DFT results

Within LDA+SOC, a two-dimensional crystal of GaAlO₃ in R3m (1 layer) is found to have a calculated lowest direct bandgap of 2.202 eV. Experimentally, GaAlO3 (alloy, R-3c) has a band gap of 6.45 eV (film, XPS energy-loss onset).
Within HSE06, the (110) surface of ordered Hf₀.₅Ti₀.₅O₂ in I4₁md (9.4 Å film) is found to have a calculated lowest direct bandgap of 4.636 eV.
Within HSE03, the (110) surface of TiSnS₄ in Imma (5.0 Å film) is found to have a calculated lowest direct bandgap of 1.385 eV.
Within HSE06@PBE, a two-dimensional crystal of Re₃Se₄Cl in P1̄ (1 layer) is found to have a calculated lowest direct bandgap of 2.108 eV.